Calculated properties

Pb4SSe2Te (space group C2/m) was studied in GGA-PBEsol (remark: doubtful), where its average electron effective mass equals 0.11 mₑ. Within GGA-PBEsol, PtTa (space group Pmma) is found to have a formation energy of -0.65 eV atom⁻¹. Within vdW-DF2, the SnCdPb3S5(11-20) surface (space group R3m) (film thickness 4.1 Å) (remark: doubtful: it includes the strain energy of another functional's geometry) is found to have a surface energy of 0.20 J/m2. Al5N2PAs2 (space group Imm2) was studied in OFR2, where its electronic density of states near the Fermi level (within about 0.4 eV) equals 0.035 states/eV per atom. The (11-20) surface of Hf4InC2Sb (space group P-6m2) (5.0 Å film) was studied in r²SCAN+SOC, where its electronic density of states near the Fermi level (within about 0.2 eV) equals 0.497 states/eV per atom. Experimentally, undoped ZnSe (F-43m) has a band gap of 2.82 eV. Within AK13, Ni substituting for Zn in zinc-blende ZnSe (space group F-43m) (25% Ni) is found to have a calculated widest band gap in the vicinity of the Fermi level of 1.648 eV and a calculated E_gap (HOMO-LUMO) of 0.000 eV. the AgNiZr4(1 0 1) surface (space group P4/mcc) (film thickness 8.2 Å) was studied in BEEF-vdW (remark: doubtful: it includes the strain energy of another functional's geometry), where its surface energy equals 1.60 J/m2. Ag2PtY3 (space group P4/mmm) was studied in GGA-PBEsol, where its mean atomic volume equals 22.1 Å³/atom. Measurements on bulk In2O3 (cubic, Ia-3) find a band gap of 2.8 eV. Within GGA-PBEsol, the corundum-type indium oxide(0001) surface (film thickness 7.3 Å) is found to have a calculated E_g (direct) of 1.603 eV. Within HSE, the V5Sb4(1 1 0) surface (space group I4/m) (film thickness 13.8 Å) (remark: doubtful: it includes the strain energy of another functional's geometry) is found to have a surface energy of 0.57 J/m2. Within r²SCAN, Sn4CuAu2Co (space group P3m1) is found to have a formation energy of -0.04 eV atom⁻¹. the AlMo2WN4(11-20) surface (space group P3m1) (film thickness 7.4 Å) was studied in HSE (remark: doubtful: a missing or small moment may come from starting with too little spin, or none), where its calculated band gap equals 0.00 eV. Within r²SCAN, Se at the O position (SeO) in spinel GeCu2O4 (on 1 of 16 sublattice sites) is found to have an energy of substitution of 3.53 eV. Experiment gives undoped SnAg2Te3 (phase not stated) a band gap of 0.08 eV (thermal gap, transport). Within HSE, Se at the Te position (SeTe) (site 3 of 3) in SnAg2Te3 (space group Cc) (on 1 of 18 sublattice sites) is found to have a calculated widest band gap in the vicinity of the Fermi level of 0.450 eV and a calculated E_gap (HOMO-LUMO) of 0.450 eV. A neutral native Sb interstitial (Sb_i) in ordered Hf0.25Zr0.75Sb0.5As0.5 (space group P3m1) (supercell of 32 atoms) was studied in r²SCAN-L, where its electronic density of states near the Fermi level (within about 0.4 eV) equals 0.415 states/eV per atom. A neutral missing Fe atom (VFe) in CoFeZr4 (space group I422) (supercell of 24 atoms) was studied in r²SCAN, where its average outward displacement of the defect's nearest neighbors equals 0.027 Å and its displacement d_max of the most displaced host atom equals 0.035 Å.